Relaxed structures from a DFT study of Cr on Ca's site in CaF2 (Fm-3m)

They can include metastable forms and reference structures, such as a clean host or a free molecule. Learned potentials proposed many of the starting structures, and made any amorphous part.

A periodic cell (Ca19CrF40, charge +1, net moment 3 μB), relaxed in HSE06:
60
Lattice="-2.7192 5.4383 8.1575 8.1575 5.4383 2.7192 -8.1575 5.4383 -2.7192" pbc="T T T"
F -7.213 6.672 -1.505
F -4.181 4.089 -1.324
F -4.209 6.825 -1.326
Cr -0.007 0.008 0.008
Ca -0.006 5.445 0.005
Ca -5.451 5.452 0.017
Ca -2.726 8.178 0.019
Ca -2.772 2.78 0.08
F 1.206 9.663 0.956
F -1.23 9.963 1.227
F 1.401 4.04 1.35
F -1.368 4.256 1.342
F -6.787 6.817 1.277
F -4.121 4.122 1.423
F -4.069 6.818 1.382
F 1.388 6.851 1.379
F -1.364 6.979 1.395
F -4.006 9.526 1.362
Ca -0.064 2.766 2.734
Ca 2.731 5.452 2.718
Ca -5.424 8.179 2.716
Ca 0.008 8.157 2.741
Ca -2.734 5.468 2.759
Ca -2.76 10.963 2.751
F -9.263 9.236 3.838
F -1.39 4.103 4.007
F -1.369 9.508 4.014
F 1.356 9.521 3.975
F 1.392 4.08 4.066
F 1.319 6.801 4.076
F 3.959 6.814 4.07
F -6.695 9.517 4.1
F -4.053 9.528 4.096
F -4.127 12.252 4.103
F -4.09 6.808 4.195
F -1.366 6.821 4.161
F -1.345 12.225 4.166
F 6.531 7.094 4.332
Ca 0.025 5.368 5.42
Ca -2.745 8.171 5.428
Ca 0 10.862 5.414
Ca -2.673 13.564 5.437
Ca 2.69 8.151 5.455
Ca -5.463 10.879 5.453
F 1.388 12.206 6.747
F 1.273 6.801 6.808
F -1.372 9.349 6.777
F -4.122 9.479 6.793
F 1.334 9.511 6.788
F -1.365 12.075 6.829
F -4.133 12.29 6.821
F -1.502 6.366 6.946
F 4.052 9.512 6.894
F -3.937 6.668 7.215
Ca 0.04 13.548 8.091
Ca -0.005 8.15 8.15
Ca 2.717 10.877 8.152
F 1.474 9.506 9.497
F 1.449 12.24 9.495
F 4.481 9.661 9.676
